Computed values

Zn2PdTa [P4/mmm] by PBEsol => elastic Debye temperature 288.3 K
Ru, -2% uniaxial strain along [1-100] by PBEsol => volume 13 Å³/atom; vs measured: unstrained Ru (P63/mmc): volume 13.57 Å³/atom (diffraction)